Computed values

PW91 predicts that the CuPt-type GaInAs₂(112̄0) surface (6.2 Å thick) (remark: doubtful: it includes the strain energy of another functional's geometry) has a surface energy of 0.50 J/m^2.

DFT-PBEsol predicts that scandium aluminate (ScAlO₃) (R3c) has a heat of formation of -3.34 eV atom⁻¹.

DFT-PBE predicts that a neutral vacant nitrogen site (Va_{N}) in NbTaN₂ (P6̄m2) (cell size N_atoms = 48) has a density of electronic states g(E) within roughly 0.4 eV on either side of the Fermi level of 0.246 states/eV per atom.

DFT (LDA) gives a neutral vacant arsenic site (Va_{As}) in AuCa₂As (Immm) (biaxially strained by -3% in the (110) plane (ordered-cell indices), supercell of 32 atoms, chemical potentials of the pure elements) (remark: doubtful: it includes the strain energy of another functional's geometry) an E_f of 3.04 eV.

DFT-r2SCAN gives Hf₂MgCaP₄ (P4/mmm) a density of electronic states g(E) within roughly 0.4 eV on either side of the Fermi level of 0.233 states/eV per atom.

DFT-r2SCAN predicts that L12 Ga₃Lu has an average volume per atom of 18.1 Å³ per atom. When Ga3Lu (Pm-3m) is measured, the volume is 18.11 Å³/atom (diffraction).

DFT-PBEsol gives a thin film exposing the (010) face of Pt₃Sc₂Si₂ (slab thickness of about 13 Å) a density of electronic states g(E) within roughly 0.2 eV on either side of the Fermi level of 0.412 states/eV per atom.

DFT-PBE gives cubic barium stannate an average volume per atom of 14.7 Å³ per atom. Measurements on it find a volume of 13.87 Å³/atom (diffraction).

DFT-PBEsol gives Au substituting for Ir in IrCuAl2 (P63mc) (1 in 8) a lattice constant a of 4.149 Å, a cell parameter along the c axis of 7.806 Å, a ⟨d⟩ from the doped site to its 11 NNs of 2.684 Å and a ΔV/V (per-atom volumes) of 0.730 %.

DFT-PBEsol predicts that a neutral vacant oxygen site (Va_{O}) in NiCdO₂ (R3̄m) (32-atom host supercell, chemical potentials taken from the elemental phases) has an E_f of 2.51 eV.

PBE+D3(BJ) predicts that a two-dimensional structure of MgBrI (P3m1) (3 monolayers) (remark: doubtful) has an electron affinity (EA) of 2.88 eV.

DFT-PBE gives the zinc-blende gallium arsenide(110) surface (4.0 Å thick) an IP of 5.19 eV. As measured, it has an ionisation energy of 5.5 eV (zinc blende, single crystal, (110) face, cleaved in UHV).

DFT-r2SCAN predicts that a neutral vacant nitrogen site (Va_{N}) in Al₆C₃N₂ (R3̄m) (cell size N_atoms = 33) (remark: doubtful) has a computed largest energy gap near the Fermi level of 0.694 eV.

PET-OMAD-S+D3(BJ) (machine-learned potential) gives a two-dimensional structure of rhombohedral bismuth selenide (1L) a cleaving energy of 0.64 J/m^2.

PET-MAD-S 1.6 (machine-learned potential) predicts that Cu₂Ru (I4/mmm) has an average volume per atom of 12.4 Å³ per atom.

DFT-PBE predicts that SiGe₃N₄O₂ (P1) has a mean separation ⟨d⟩ between silicon and its 4 closest neighbors of 1.725 Å.

DFT (LDA) gives a neutral vacant zinc site (Va_{Zn}) (site 5 of 5) in Zn₅CdS₃Te₃ (P3m1) (36-atom host supercell, chemical potentials taken from the elemental phases) an E_f of 2.41 eV.

DFT-PBEsol predicts that a (11-20) film of InN (about 7 Å thick, with Sc for the outermost In) has an electron affinity (EA) of 2.50 eV.

PBE+D4 gives zinc-blende cadmium sulfide an electron band mass of 0.12 m_0. As measured, CdS (phase not stated) has an electron mass of 0.21 m_e (weighted average over directions).

DFT-PBE gives the (110) facet of gold (Au) (Im3̄m) (9.2 Å thick) (remark: doubtful: it includes the strain energy of another functional's geometry) a surface energy of 0.68 J/m^2. Experiment gives Au (Fm-3m) a mean surface energy of 1.35 J/m².

DFT-PBEsol predicts that neutral gallium on the zinc site (Ga_{Zn}) in spinel zinc gallate (Fd3̄m) (cell size N_atoms = 28) has a mean outward displacement of first-shell atoms from the defect site of -0.058 Å and a largest displacement of a host atom of 0.059 Å.

MACE-MPA-0 (machine-learned potential) predicts that substitutional indium on the germanium site (In_{Ge}) (site 2 of 2) in ScGe₂SbTe₅ (P3m1) (1-in-8 replacement) (remark: doubtful: it includes the strain energy of another functional's geometry) has a ΔE_sub of -0.30 eV.

LAK predicts that In2GaSb3 (Imm2) (remark: doubtful: the gap is so narrow that the bands may be inverted) has an electron band mass of 0.02 m_0.

DFT-PBE gives the (001) surface of Pt3Au (C2/c) (6.9 Å film) (remark: doubtful: it includes the strain energy of another functional's geometry) a surface energy of 1.19 J/m^2.